Computed values

compound; symmetry; case; method; remark; top optical phonon [cm⁻¹]; observed
InAs (indium(III) arsenide); -; +2% uniaxial strain along [111], other dimensions held; GFN1-xTB (tight binding); without LO-TO splitting; 221; unstrained InAs (F-43m): highest zone-centre phonon = 214.8 cm⁻¹
PbO (lead monoxide); P4/nmm, #129; on the lattice of SnO; DFT (LDA); without LO-TO splitting; 505; -
Sn3SeTe2; P-3m1; -1.5% biaxial strain in the (0001) plane; PET-OMAD-S (machine-learned potential); without LO-TO splitting; 138; -
Be2CaAs2; P-3m1, #164; -; DFT-PBEsol; without LO-TO splitting; 469; -
BP; -; sheet; PW91; without LO-TO splitting; 959; -
wurtzite silicon carbide; -; -1% biaxial strain in the (11-20) plane; GFN1-xTB (tight binding); without LO-TO splitting; 736; unstrained SiC (3-layer polytype, F-43m): highest zone-centre phonon = 795 cm⁻¹ (Raman)
rock salt tin(II) selenide; -; +1.5% uniaxial strain along [001]; DFT-PBEsol; without LO-TO splitting; 37; -
ZnSc3; Pm-3m, #221; -; rev-vdW-DF2; without LO-TO splitting; 265; -
WTiN2; Pmm2, #25; -; DFT-PBEsol; "doubtful: differences from other cells or methods may come from unequal k-meshes, smearings or other settings; without LO-TO splitting"; 635; -
Ga2PSb; P3m1, #156; on the lattice of In2PSb; DFT-PBE; without LO-TO splitting; 249; -
HfSiO4 (hafnium orthosilicate); P-4m2, #115; -; SevenNet-l3i5 (machine-learned potential); without LO-TO splitting; 774; HfSiO4 (I41/amd): highest zone-centre phonon = 1018 cm⁻¹ (Raman spectroscopy)
Ag2CuIn; P4/mmm; -; MACE-MPA-0 (machine-learned potential); without LO-TO splitting; 152; -
MgSnN2; R3m; -; MACE-MPA-0 (machine-learned potential); without LO-TO splitting; 633; -
TiZr2HfS8; I-42m, #121; -; DFT-PBEsol; without LO-TO splitting; 397; -
Al2LaGe2; P-3m1, #164; -; DFT (r2SCAN); without LO-TO splitting; 293; -
LiBS2 (lithium metathioborate); P3m1, #156; +2% uniaxial strain along [0001]; DFT (LDA); without LO-TO splitting; 930; -
SnO2 (stannic oxide); C2/c, #15; -; DFT-PBEsol; without LO-TO splitting; 841; SnO2 (rutile (cassiterite), P42/mnm): highest zone-centre phonon = 773 cm⁻¹ (Raman)
AlPO4 (aluminum orthophosphate); I-4, #82; -2.25% biaxial strain in the (001) plane; DFT (LDA); without LO-TO splitting; 1085; -
AgSrOF; P4/nmm, #129; at 8 GPa; DFT-PBE; without LO-TO splitting; 399; -
β-indium monoselenide; P63/mmc, #194; -; PBE+D3(BJ); without LO-TO splitting; 225; highest zone-centre phonon = 226.7 cm⁻¹ (single crystal, Raman)
InScO3; R3c, #161; -; MACE-MPA-0 (machine-learned potential); without LO-TO splitting; 606; -
AlSb; Pmmn; +1.6% biaxial strain in the (100) plane; SevenNet-0 (machine-learned potential); "doubtful; without LO-TO splitting"; 132; unstrained AlSb (F-43m): highest zone-centre phonon = 319 cm⁻¹ (infrared reststrahlen reflectivity)
GaScO3; R32, #155; -; DFT-PBE; without LO-TO splitting; 625; -
SnMg4SiO8; F-43m, #216; +1.5% biaxial strain in the (001) plane; DFT-PBE; without LO-TO splitting; 742; -
FeB-type titanium monosilicide; Pnma, #62; +3% uniaxial strain along [001]; PET-OMat-S (machine-learned potential); without LO-TO splitting; 436; -
B2 cobalt aluminide; Pm-3m, #221; at 3 GPa; MEAM (force field); without LO-TO splitting; 307; -
YGaAl2N4; P3m1; -1% uniaxial strain along [0001]; DFT-PBE; without LO-TO splitting; 792; -
rock-salt NaCl; Fm-3m; -; PET-OMat-S (machine-learned potential); without LO-TO splitting; 153; NaCl (Fm-3m): highest zone-centre phonon = 164 cm⁻¹ (film, far-infrared transmission)
fluorite-type cobalt disilicide; -; +2.4% biaxial strain in the (001) plane; GFN1-xTB (tight binding); without LO-TO splitting; 345; -
Cd4Se3S; P-43m; -; PET-OMat-S (machine-learned potential); without LO-TO splitting; 237; -
LiHF2 (lithium hydrogen difluoride); R-3m, #166; -; DFT-PBEsol; without LO-TO splitting; 1773; -
Be (beryllium); P63/mmc, #194; -1.6% biaxial strain in the (0001) plane; PET-MAD-S 1.6 (machine-learned potential); without LO-TO splitting; 664; -